DFT results

crystal & space group & system & method & remark & result & measured \\
\hline
CuGaI4 & C2/m & sheet, 1 layer & DFT-LDA & - & cleavage energy E$_{cl}$ 0.1 J/m2 & - \\
lead metastannate & Cmcm, No. 63 & neutral Pb$_{Sn}$, supercell size: 30 atoms, reference: pure elements & MACE-MPA-0+D3(BJ) (machine-learned potential) & - & defect formation enthalpy ΔH$_f$ 2.4 eV & - \\
wurtzite InP & P63mc & (10-10) surface, 3.6 Å film & DFT (PBE) & - & specific surface energy 0.4 J/m2 & InP (F-43m): surface energy = 0.86 J/m² (single crystal, (110) face, indentation bend fracture) \\
Nb$_3$ZrPb$_2$Ba$_2$O$_{12}$ & I4mm, No. 107 & - & RPBE & doubtful: it includes the strain energy of another functional's geometry & formation energy -2.4 eV/atom & - \\
Ir$_3$Zr & - & thin film exposing the (111) face, thickness ~9 Å, Al replacing the outermost Ir atoms & DFT (PBEsol) & - & DOS within ~0.2 eV of E$_F$ 0.540 states/eV per atom & - \\
Ag3Sn & Pmmn & (100) surface, 9.5 Å film & DFT-LDA & - & average nearest-neighbor distance 2.866 Å; separation of the film's two opposite outermost atomic planes 7.234 Å; minimum interatomic distance 2.844 Å & - \\
Pb2ZrTiO6 & I4mm & Br substituting for O (site 2 of 3), 1 in 18 & LAK & doubtful: it includes the strain energy of another functional's geometry & substitution energy E$_{sub}$ 4.2 eV & - \\
Ir$_3$Mo(111) surface & Pm$\bar{3}$m, No. 221 & film 8.9 angstroms in thickness & DFT (PBE) & - & DOS within ~0.2 eV of E$_F$ 0.704 states/eV per atom & - \\
SrCdF4 & R-3m & (11-20) surface, 7.9 Å film & HSE06@PBE & - & ionization energy 8.4 eV & - \\
In$_3$BiO$_6$ & R3, No. 146 & Ge$_{In}$ (site 1 of 3), substitution level 1/9 & DFT (PBEsol) & - & a-axis length 5.621 Å; lattice parameter c 14.63 Å; mean distance between the dopant and its 6 nearest neighbours 1.982 Å; volume change per atom -1.820 % & - \\
Ba3In2O6 & I4/mmm & (101) surface, 4.1 Å film & MACE-MPA-0+D3(BJ) (machine-learned potential) & - & specific surface energy 0.9 J/m2 & - \\
Pd$_2$CoMn(110) surface & Pmmm, No. 47 & film 4.4 angstroms in thickness & MACE-MPA-0 (machine-learned potential) & - & specific surface energy 1.5 J/m2 & - \\
WSSe & P$\bar{3}$m1, No. 164 & 2D form, layer count 4 & PBE+D3(BJ) & - & conduction band minimum below the vacuum level 3.6 eV & - \\
AlInN$_2$(11$\bar{2}$0) surface & P3m1, No. 156 & film 6.6 angstroms in thickness & DFT (PBEsol) & - & conduction band minimum below the vacuum level 4.4 eV & - \\
Ge2Sc2S5 & P-3m1 & sheet, 2 layers & rev-vdW-DF2 & - & average nearest-neighbor distance 2.595 Å; thickness between the outermost atoms 27.29 Å; mean interlayer distance 15.16 Å & - \\
silica & C2, No. 5 & neutral V$_{Si}$ (site 1 of 3), supercell size: 24 atoms & DFT (PBEsol) & - & mean outward NN displacement Δr around the defect -0.095 Å; maximum host-atom displacement Δr$_{max}$ 0.798 Å & - \\
3R-NbS2 & R3m & sheet, 1 layer & rev-vdW-DF2 & - & vacuum work function 6.3 eV & - \\
hawleyite (cadmium sulfide) & - & (110) facet, film 8.4 angstroms in thickness & DFT (PBE) & - & conduction band minimum below the vacuum level 4.4 eV & CdS (P63mc): electron affinity = 4.5 eV (approximate value) \\
Nb$_4$C$_4$N & Cm, No. 8 & - & DFT (PBE) & - & theoretical density 6.652 g/cm³; average nearest-neighbor distance 2.146 Å; a-axis length 9.946 Å; lattice parameter b 4.372 Å; lattice parameter c 7.027 Å; conventional unit-cell parameter β 134.9 degrees & - \\
BiSb$_3$S$_3$Te$_3$ & - & Cl$_{Te}$ (site 1 of 3) in a sheet, substitution level 1/6 & DFT (PBE) & - & a-axis length 4.122 Å; lattice parameter b 7.294 Å; thickness between the outermost atoms 7.230 Å; mean distance between the dopant and its 6 nearest neighbours 3.088 Å; relative variation of the area per atom 0.928 % & - \\
Al$_2$Ga$_2$AsSb$_3$ & Pm, No. 6 & - & r2SCAN meta-GGA & - & a-axis length 7.010 Å; lattice parameter b 4.255 Å; lattice parameter c 7.363 Å; conventional unit-cell parameter β 90.02 degrees & - \\
marcasite-type ruthenium diantimonide & Pnnm, No. 58 & - & LAK & - & calculated bandgap energy 0.3 eV & band gap = 0.29 eV (marcasite, single crystal, electrical resistivity) \\
NbP & I41md & (110) surface, 5.9 Å film & DFT (PBE) & doubtful: it includes the strain energy of another functional's geometry & specific surface energy 2.1 J/m2 & - \\
L10 PdAg & P4/mmm, No. 123 & - & DFT (PBEsol) & - & DOS within ~0.4 eV of E$_F$ 0.555 states/eV per atom; direction-averaged Drude plasma frequency 6.899 eV; Drude ħω_p (ab-plane component) 7.112 eV; intraband plasma frequency ω$_p$ (E ∥ c) 6.451 eV; ⟨ρλ⟩ (orientational average) 9.075 10⁻¹⁶ Ω m²; ρλ perpendicular to the c-axis 8.167 10⁻¹⁶ Ω m² & - \\
arsenic triselenide & C2/m, No. 12 & - & DFT-LDA & - & calculated min. direct gap 0.551 eV & As2Se3 (phase not stated): smallest direct gap = 2.0 eV (single crystal, 300 K, optical absorption) \\
TaW3 & Fm-3m & neutral W vacancy (next to 4 Ta and 4 W), 32-atom cell, Ta-rich & DFT (PBEsol) & - & defect formation enthalpy ΔH$_f$ 3.8 eV & - \\
Sb$_2$STe$_2$ & R3m, No. 160 & 2D form, layer number N = 1 & BLYP & doubtful & ionization energy 4.6 eV & - \\
carbon & R$\bar{3}$m, No. 166 & 2D form, layer count 2 & optB86b-vdW & - & cleavage energy E$_{cl}$ 0.4 J/m2 & - \\
AlGa$_2$In$_3$P$_6$(100) surface & C2, No. 5 & film 6.0 angstroms in thickness & DFT (PBEsol) & - & conduction band minimum below the vacuum level 4.8 eV & - \\
In$_2$PSb(11$\bar{2}$0) surface & R3m, No. 160 & film 4.4 angstroms in thickness & DFT (PBEsol) & - & specific surface energy 0.4 J/m2 & - \\
trigonal tellurium(10$\bar{1}$1) surface & - & film 8.4 angstroms in thickness & DFT (PBE) & doubtful: it includes the strain energy of another functional's geometry & specific surface energy 0.3 J/m2 & - \\
SnPtCdLi(110) surface & F$\bar{4}$3m, No. 216 & film 6.9 angstroms in thickness & WC & doubtful & DOS within ~0.2 eV of E$_F$ 0.376 states/eV per atom & - \\